Computed values

PBEsol+U predicts that kagome-staircase nickel orthovanadate (remark: without LO-TO splitting) has a highest zone-center phonon of 885 cm⁻¹. As measured, Ni3V2O8 (Cmce) has a highest zone-centre phonon of 885 cm⁻¹ (orthorhombic Kagome-staircase, powder, 300 K, FTIR transmission).

r2SCAN+U predicts that PdCoBa2O6 (space group C2/m) (remark: has imaginary modes; without LO-TO splitting) has a highest zone-center phonon of 665 cm⁻¹.

DFT-r2SCAN predicts that CuSnP2O8 (space group P21/m) (remark: without LO-TO splitting) has a highest zone-center phonon of 1221 cm⁻¹.

r2SCAN+U predicts that NiBa2O4 (space group I4/mmm) (remark: without LO-TO splitting) has a highest zone-center phonon of 435 cm⁻¹.

DFT-r2SCAN gives praseodymium oxyselenide (space group P-3m1) (remark: without LO-TO splitting) a highest zone-center phonon of 416 cm⁻¹.

DFT-r2SCAN predicts that Nb3Sb (space group Pm-3n) (remark: without LO-TO splitting) has a highest zone-center phonon of 241 cm⁻¹. Experiment gives Nb3Sb (Pm-3n) a highest zone-centre phonon of 264.6 cm⁻¹ (single crystal, 33 K, Raman scattering).

DFT-r2SCAN gives CaZrTeO6 (space group P-31c) (remark: without LO-TO splitting) a highest zone-center phonon of 689 cm⁻¹.

DFT-r2SCAN predicts that ScRbO2 (space group P63/mmc) (remark: without LO-TO splitting) has a highest zone-center phonon of 601 cm⁻¹.

DFT-r2SCAN predicts that Cu3O2F2 (space group P21/c) (remark: without LO-TO splitting) has a highest zone-center phonon of 625 cm⁻¹.

DFT-r2SCAN gives BaAg2TiS4 (space group I222) (remark: without LO-TO splitting) a highest zone-center phonon of 409 cm⁻¹.

DFT-r2SCAN gives SrNaP3O9 (space group P-1) (remark: without LO-TO splitting) a highest zone-center phonon of 1294 cm⁻¹.

r2SCAN+U gives Ti2MgO4 (space group I41/a) (remark: without LO-TO splitting) a highest zone-center phonon of 633 cm⁻¹.